DFT results

1. Cl6 Rb2 Sn1 in P-3m1, trigonal: DFT-PBEsol formation energy -1.54 eV per atom [experimental value: Cl6 Rb2 Sn1 (Fm-3m): formation enthalpy -1529 kJ/mol, or -1.761 eV/atom (powder, 298 K, solution calorimetry)]
2. Al1 Ba2 O6 Ru1 in Fm-3m, cubic: DFT-r2SCAN (remark: not the ground state) formation energy -2.53 eV per atom
3. VNi2 in Cmcm: SevenNet-0 (machine-learned potential) lowest optical phonon at the zone centre (negative if imaginary) 128.1 cm⁻¹
4. Br6 Sr1 Th1 in R-3, rhombohedral, +1% equibiaxial strain in (0001): DFT-HSE06 theoretical band gap 5.47 eV
5. W5Mo4 in I4/mmm: DFT-PBEsol (remark: without LO-TO splitting) highest zone-center phonon frequency 251 cm⁻¹
6. Pb1 S1 Se1 Sn1 in P2/m, monoclinic, uniaxially strained by -1.5% along [100]: PET-OMat-S (machine-learned potential) (remark: without LO-TO splitting) highest zone-center phonon frequency 196 cm⁻¹
7. ordered In0.25Ga0.5Al0.25Sb in I-4, tetragonal, uniaxially strained by +1% along [110]: PET-MAD-S 1.6 (machine-learned potential) (remark: without LO-TO splitting) highest zone-center phonon frequency 296 cm⁻¹
8. B3 N2 P1 in I-4m2, tetragonal, at 5 GPa: GFN1-xTB (tight binding) theoretical band gap 3.24 eV
9. ordered In0.6Al0.4Sb0.6As0.4 in R3m, rhombohedral: r2SCAN+D3(BJ) formation energy -0.26 eV per atom
10. HfGe2 in Fddd: DFT-HSE06 (remark: without LO-TO splitting) highest zone-center phonon frequency 242 cm⁻¹
11. Rb2SrMgBi2 in P-4m2: AM05 lowest optical phonon at the zone centre (negative if imaginary) 45.29 cm⁻¹
12. Hf1 Se4 V1 in P2/m, monoclinic: r2SCAN+D3(BJ)+SOC density of states within about 0.2 eV of the Fermi level 0.335 states/eV per atom, largest spin moment on one atom 1.482 μB, largest orbital moment on one atom, in size 0.017 μB
13. N6 Ti1 W1 Zr4 in P4mm, tetragonal, lattice fixed to that of HfZr4TiN6: DFT-HSE06 theoretical band gap 0.00 eV
14. Sr3CaBr8 in I4/mmm, +3% uniaxial strain along [001], other dimensions held: DFT-r2SCAN (remark: without LO-TO splitting) highest zone-center phonon frequency 150 cm⁻¹
15. L12 Ti3Al: DFT-r2SCAN density 4.291 g/cm³, mean distance to the nearest neighbour 2.858 Å, lattice constant a 4.042 Å, mean distance from the Al site to its 12 nearest neighbours 2.858 Å [experimental value: Ti3Al (P63/mmc): density 4.2 g/cm³]
16. Cu1 Li2 Rb1 Se2 in I4mm, tetragonal: PBEsol+D3 elastic constant C44 -3.01 GPa